| Crystal | Symmetry | System | Functional | Remark | Highest phonon wavenumber at q = 0 (without LO–TO splitting) [cm^-1] | experiment |
|---|---|---|---|---|---|---|
| pyrochlore Sc2Si2O7 | Fd-3m | at 6 GPa | DFT-PBEsol | without LO-TO splitting | 887 | - |
| BiGaN2 | R-3m | - | PET-MAD-S 1.6 (machine-learned potential) | without LO-TO splitting | 533 | - |
| AlAs4B3 | Pmm2 | pressure: 1.5 GPa | GFN1-xTB (tight binding) | without LO-TO splitting | 946 | - |
| MoN2Zr | P-6m2 | at the lattice parameters of HfZrN2 | PET-OMAD-S (machine-learned potential) | without LO-TO splitting | 547 | - |
| SbBPAs | R3m | - | MACE-MPA-0 (machine-learned potential) | without LO-TO splitting | 392 | - |
| Ge2Se3Sn2Te | Pmmm | - | PET-OMat-S (machine-learned potential) | without LO-TO splitting | 139 | - |
| CrFeCo4Ge2 | R-3m | - | PET-OMat-S (machine-learned potential) | without LO-TO splitting | 266 | - |
| AsGa | - | - | DFT-r2SCAN | without LO-TO splitting | 265 | highest zone-centre phonon 268.2 cm⁻¹ (far-infrared ellipsometry) |
| S2Sn | Ibam | - | r²SCAN+D3(BJ) | without LO-TO splitting | 402 | S2Sn (P-3m1): highest zone-centre phonon 339 cm⁻¹ (single crystal, room-temperature far-infrared reflectivity) |
| AlN2Sc | Pna21 | ε_biax = -2.25% in the (100) plane | DFT-r2SCAN | without LO-TO splitting | 767 | - |
| CdSnSi2O6 | C2/c | - | SevenNet-l3i5 (machine-learned potential) | without LO-TO splitting | 969 | - |
| AlLa2O6Sc | I4/m | - | MACE-MPA-0 (machine-learned potential) | without LO-TO splitting | 697 | - |